First-principles data

Formula; Space group; Case; Functional; Result; measured
Fe2ZrSi2; No. 139; -; MACE-MPA-0 (machine-learned potential); E_form -0.7 eV atom⁻¹; -
W2MoReS8; No. 187; +3% shear strain between [1-100] and [0001]; vdW-DF-C09; DOS within ~0.4 eV of EF 0.252 states/eV per atom; -
shandite (Ni3Pb2S2); -; -1% biaxial strain in the (0001) plane; PET-OMat-S (machine-learned potential); cell volume per atom 18 Å³ per atom; unstrained Ni3Pb2S2 (R-3m): volume 17.51 Å³/atom (diffraction)
WSiC2; No. 156; +1% uniaxial strain along [11-20]; GGA-PBEsol; "cell length a 3.095 angstrom; lattice constant c 11.05 angstrom; mass density 8.493 g/cm³; average nearest-neighbor distance 1.934 angstrom; min. C–1NN distance 1.886 angstrom; longest C–neighbour distance in the first coordination sphere 2.095 angstrom"; -
ordered GaP0.5As0.5; No. 115; on the lattice of Al2PAs; SevenNet-l3i5+D3(BJ) (machine-learned potential); "stiffness matrix element C44 45.59 GPa; VRH Poisson's ratio 0.293; isotropic aggregate VP 4.971 km s⁻¹; S-wave velocity of the polycrystalline material 2.691 km s⁻¹; θD from the mean sound velocity 322.2 K"; -
CuPt-ordered In0.5Ga0.5Sb; -; -2% biaxial strain in the (0001) plane; DFT-LDA; calculated energy band gap 0.0 eV; unstrained In0.5Ga0.5Sb (alloy, F-43m): band gap 0.34 eV
NbW2S5Se; -; ultrathin sheet; GGA-PBE; "cell length a 3.273 angstrom; lattice constant b 17.02 angstrom; average nearest-neighbor distance 2.436 angstrom; thickness d from the bottommost to the topmost atom 3.294 angstrom; min. S–1NN distance 2.411 angstrom; longest S–neighbour distance in the first coordination sphere 2.484 angstrom"; -
TiSi2C3; No. 119; -; PET-OMat-S (machine-learned potential); E_form -0.1 eV atom⁻¹; -
SmZnSi; No. 129; -; MACE-MPA-0 (machine-learned potential); min. optical phonon freq. at Γ (imag. as negative) 86.84 cm⁻¹; -
GeBi2S2Te2; -; sheet, +3.2% uniaxial strain in its plane, at right angles to a shortest lattice vector; PW91; calculated smallest direct gap 1.014 eV; -
AuCu5Sn6; No. 164; -; r²SCAN; "cell length a 4.177 angstrom; lattice constant c 15.35 angstrom; mass density 8.783 g/cm³; average nearest-neighbor distance 2.617 angstrom"; -
ordered Ba0.5Sr0.5NbO3; No. 123; -2.25% biaxial strain in the (001) plane; GGA-PBEsol; cell volume per atom 13 Å³ per atom; -